Calculated properties

DFT (PBEsol) gives Co4NiSi10 in R-3m, no. 166 (+1% biaxial strain in the (0001) plane) a calculated band gap of 0.00 eV.
DFT (PBEsol) predicts that Nb5C2N3 in R-3m, no. 166 (at 4 GPa) has a change in volume of -1.211 %.
DFT-LDA gives MgZrTiO5 in Amm2, no. 38 a calculated band gap of 2.97 eV.
DFT (PBE) predicts that LiCa2BiTi4O12 in I4/mmm, no. 139 (at 4 GPa) has a calculated band gap of 2.12 eV.
In experiments on Ti (P63/mmc), the longitudinal speed of sound is 5.99 km/s (298 K) and the transverse speed of sound is 3.12 km/s (commercially pure). In experiments on Ti (hcp, P63/mmc), the Poisson's ratio is 0.321. In experiments on Ti (phase not stated), the Debye temperature is 420 K (mostly from low-temperature calorimetry). DFT (PBEsol) gives fcc titanium an elastic constant C44 of 58.41 GPa, a Poisson's ratio (Hill average) of 0.353, a longitudinal speed of sound in a polycrystal of 5.913 km/s, a transverse speed of sound in a polycrystal of 2.815 km/s and an elastic Debye temperature of 369.2 K.
As measured, unstrained CuO (monoclinic tenorite, C2/c) has a highest zone-centre phonon of 633.5 cm⁻¹ (powder, in situ Raman). DFT (PBEsol) predicts that cupric oxide in P42/mmc, no. 131 (on the lattice of AgO) (remark: without LO-TO splitting) has a highest zone-center phonon frequency of 343 cm⁻¹.
PET-MAD-S 1.6 (machine-learned potential) gives CdCuZnTe3 in Imm2, no. 44 (-0.5% uniaxial strain along [010]) a volume of 29.3 Å³ per atom.
HSE06@PBE predicts that Cd3ZnTe4 in P-43m, no. 215 has a calculated smallest direct gap of 1.597 eV.